Formula, Space group, Case, Method, Result, measured
Y2RhAl4Ge2, "I4/mmm, no. 139", "(100) surface plane, 6.2-Å-thick slab", WC, vacuum work function 3.83 eV, -
Sc2FePt, "P4/mmm, no. 123", "(110) surface plane, 6.7-Å-thick slab", r2SCAN+rVV10, electronic DOS in a window of about ±0.2 eV centered on the Fermi energy 0.804 states/eV per atom; spin polarization near the Fermi level -16.76 %; largest on-site spin moment 2.663 μ_B, -
rhombohedral double perovskite Ba2BiTaO6, -, "neutral Ta-on-Bi antisite defect (Ta_Bi), 40 atoms per supercell", r2SCAN, calculated largest energy gap near the Fermi level 2.047 eV; calculated HOMO-LUMO gap 0.000 eV, "Ba2BiTaO6 (R-3): band gap = 3.2 eV (film, 40 nm, optical absorption)"
La2Rh3Ge, "P63/mmc, no. 194", -, BEEF-vdW, electronic DOS in a window of about ±0.4 eV centered on the Fermi energy 0.681 states/eV per atom, -
SrPt2B, "P3212, no. 153", "P-on-B substitution (P_B), site fraction 1/9", PET-OMAD-S (machine-learned potential), energy of substitution -1.19 eV, -
ScZnGaAl, Pmmm, "neutral Al-on-Sc antisite, 32-atom cell, from the pure elements", r2SCAN, formation energy E_f 2.92 eV, -
Mg2Ga2Al3, "C2/m, no. 12", "(100) surface plane, 14.2-Å-thick slab", r2SCAN+D3(BJ), vacuum work function 4.02 eV, -
CdHgZn3Te5, Cm, "(010) surface, 6.6 Å film", PBEsol+D3(BJ), E_vac − E_VBM 5.20 eV, -